Simulation summary

When ordered Rb0.5K0.5NbO3 in Cm is calculated with r2SCANh, the volume is 13.2 Å³/atom. We ran DFT (PBEsol) on ScSn2NbO6 in Imm2 and found that its volume is 13.8 Å³/atom. When PtO2 in Pa-3 is calculated with r2SCAN meta-GGA, the volume is 9.9 Å³/atom. Experiment gives Cs2TlMoF6 (Fm-3m) a volume of 20.72 Å³/atom (diffraction). When Cs2TlMoF6 in Fm-3m is calculated with r2SCAN meta-GGA, the volume is 20.8 Å³/atom. We ran r2SCAN+rVV10 on NiC4Bi2 in P2_1/m and found that its volume is 16.5 Å³/atom. When CaIr4Ga4 in I4/mmm is calculated with r2SCAN meta-GGA, the volume is 16.4 Å³/atom. When SrBePH in P4/nmm is calculated with r2SCAN meta-GGA, the volume is 16.0 Å³/atom. We ran r2SCAN+rVV10 on RbMn2AsS in Cmcm and found that its volume is 23.5 Å³/atom. We ran DFT (PBE) on CaHf(BO3)2 in Pmn21 and found that its volume is 10.8 Å³/atom. We ran r2SCAN meta-GGA on TbCuBe in Imma and found that its volume is 15.9 Å³/atom. We ran DFT (PBE) on CrZn2 in P6/mmm and found that its volume is 14.4 Å³/atom. We ran r2SCAN+rVV10 on Cs2KInCl6 in Fm-3m and found that its volume is 32.0 Å³/atom. We ran r2SCAN meta-GGA on Cs2As4O7 in C2 and found that its volume is 21.2 Å³/atom. When Cs2RaCaI6 in P21/c is calculated with r2SCAN+rVV10, the volume is 49.6 Å³/atom. Measurements on Li2TiO3 (C2/c) find a volume of 8.86 Å³/atom (diffraction). When monoclinic Li2TiO3 is calculated with r2SCAN+U, the volume is 8.8 Å³/atom. When BiCuSe2 in R-3m is calculated with r2SCAN+rVV10, the volume is 22.1 Å³/atom. We ran r2SCAN meta-GGA on LuZn3 in Cmcm and found that its volume is 17.5 Å³/atom. When TmRh6As4 in P-6m2 is calculated with r2SCAN meta-GGA, the volume is 15.4 Å³/atom. We ran r2SCAN+rVV10 on Ag3NbSe3S in R3m and found that its volume is 28.2 Å³/atom. When Lu2S3 in Pnma is calculated with r2SCAN meta-GGA, the volume is 20.3 Å³/atom. When BiMg2AlS5 in P3m1 is calculated with r2SCAN meta-GGA, the volume is 21.6 Å³/atom. Measurements on LuCrO4 (I41/amd) find a volume of 12.76 Å³/atom (diffraction). When scheelite LuCrO4 is calculated with DFT (PBEsol), the volume is 11.1 Å³/atom. When V2BO4 in Fd-3m is calculated with r2SCAN+U, the volume is 8.4 Å³/atom. When La2MnGeO6 in Pn-3 is calculated with r2SCAN+U, the volume is 12.3 Å³/atom.